Cd2P2Se6 (R-3): theory against experiment

Density
- calculated, r2SCAN+D4: 5.04 g/cm³
- calculated, r2SCAN+D3(BJ): 5.104 g/cm³
- calculated, vdW-DF3-opt2: 5.16 g/cm³
- calculated, rev-vdW-DF2: 5.061 g/cm³
- calculated, r2SCAN+rVV10: 5.09 g/cm³
- calculated, HSE06+D3: 5.39 g/cm³
- calculated, vdW-DF-cx: 5.23 g/cm³
- calculated, r2SCAN meta-GGA: 4.81 g/cm³
- lab: 5.03 g/cm³ (rhombohedral, experimental density)
- lab: 5.2 g/cm³ (rhombohedral, calculated from X-ray cell)
- lab: 5.12 g/cm³ (rhombohedral, experimental)

Lattice constant c
- calculated, rev-vdW-DF2: 20.07 Å
- calculated, r2SCAN+D3(BJ): 20.13 Å
- lab: 20.079 Å (rhombohedral)

Band gap
- calculated, r2SCAN meta-GGA: 1.60 eV
- calculated, vdW-DF-cx: 1.17 eV
- calculated, mBEEF: 1.90 eV
- calculated, DD-r2SCANH: 2.48 eV
- calculated, HSE06 hybrid DFT: 2.14 eV
- calculated, HSE06+D3(BJ): 2.29 eV
- calculated, r2SCAN+rVV10: 1.64 eV
- calculated, DD-r2SCANH with spin-orbit coupling: 2.45 eV
- calculated, DFT-LDA: 0.95 eV
- calculated, LAK: 2.00 eV
- calculated, G0W0 with spin-orbit coupling: 2.32 eV
- calculated, PBEsol+D3: 1.04 eV
- calculated, rVV10: 0.91 eV
- calculated, DD-RSH-CAM with spin-orbit coupling: 2.48 eV
- lab: 2.28 eV (rhombohedral)
- lab: 2.29 eV

Lattice constant a
- calculated, r2SCAN+D3(BJ): 6.516 Å
- calculated, rev-vdW-DF2: 6.563 Å
- lab: 6.512 Å (rhombohedral)
- lab: 6.49 Å (rhombohedral)
- lab: 6.508 Å (295 K, powder X-ray diffraction)